Q: What does HSE06 hybrid DFT give for AsNS2F6 in C2/m, no. 12?
A: The calculated E_g is 3.31 eV.

Q: What does HSE06 hybrid DFT give for CaIrO3-type Al2O3 in Cmcm?
A: The calculated E_g is 6.57 eV.
Measurements on Al2O3 (α (sapphire), R-3c) find a band gap of 8.8 eV.

Task: estimate the HSE06 hybrid DFT result for Na2TlAgF6 in R3, no. 146.
Answer: calculated E_g 2.71 eV

Q: What does r2SCAN meta-GGA give for LiScMo2O8 in P-3m1, no. 164?
A: The calculated E_g is 4.11 eV.

Task: estimate the HSE06 hybrid DFT result for KGe2N3 in Cmc21, no. 36.
Answer: calculated E_g 3.29 eV

Q: What does HSE06 hybrid DFT give for PdGe2Se2 in R-3, no. 148?
A: The calculated E_g is 0.00 eV.

Q: What does r²SCAN+rVV10 give for PdTl4I2 in I4/mmm, no. 139?
A: The calculated E_g is 0.00 eV.

Task: estimate the HSE06 hybrid DFT result for gamma′-GaSe in R-3m.
Answer: calculated E_g 2.10 eV
Measurements on GaSe (β) find a band gap of 2.1 eV (single crystal).

Q: What does r2SCAN meta-GGA give for HfVNiRh5 in P4/mmm, no. 123?
A: The calculated E_g is 0.00 eV.

Task: estimate the HSE06 hybrid DFT result for stannous sulfate in Pnma, no. 62.
Answer: calculated E_g 5.27 eV

Task: estimate the DD-r²SCANH with spin-orbit coupling result for Ag2ZrBr6 in C2/m.
Answer: calculated E_g 3.96 eV

Task: estimate the HSE06 hybrid DFT result for InGaO3 in R3c, no. 161.
Answer: calculated E_g 3.48 eV
Experimentally, InGaO3 (β-Ga2O3 type, C2/m) has a band gap of 3.3 eV (approximate).

Q: What does DD-r²SCANH with spin-orbit coupling give for mercury(II) orthoborate in R-3c, no. 167?
A: The calculated E_g is 4.84 eV.

Q: What does an optimally tuned hybrid with spin-orbit coupling give for AuPH2 in P4222, no. 93?
A: The calculated E_g is 1.29 eV.

Task: estimate the vdW-DF-cx result for hieratite (potassium fluorosilicate).
Answer: calculated E_g 7.67 eV
In experiments on it, the optical gap is 9.6 eV (powder, 7.3 K, exciton peak in synchrotron VUV luminescence excitation spectrum).

Task: estimate the HSE06 hybrid DFT result for K2S2O3 in Pnma, no. 62.
Answer: calculated E_g 5.44 eV

Task: estimate the r2SCAN meta-GGA result for SrHgS2 in R-3m.
Answer: calculated E_g 2.45 eV

Q: What does HSE06 hybrid DFT give for germylene in Pnma, no. 62?
A: The calculated E_g is 3.36 eV.

Q: What does r2SCAN meta-GGA give for MgIrCuBe in F-43m, no. 216?
A: The calculated E_g is 0.00 eV.

Task: estimate the HSE06 hybrid DFT result for Na3HoCl6 in R3, no. 146 (remark: 4f levels left out).
Answer: calculated E_g 6.94 eV

Q: What does G0W0 with spin-orbit coupling give for Sr4As2BrCl in P2/m, no. 10?
A: The calculated E_g is 2.45 eV.

Task: estimate the HSE06 hybrid DFT result for NaLaCd2O4 in P2/m, no. 10.
Answer: calculated E_g 3.09 eV

Task: estimate the HSE06 hybrid DFT result for CdZn3Ti2O8 in C2, no. 5.
Answer: calculated E_g 3.53 eV

Task: estimate the HSE06 hybrid DFT result for chalcopyrite AGSe.
Answer: calculated E_g 1.40 eV
In the lab, it shows a band gap of 1.81 eV (298 K, direct).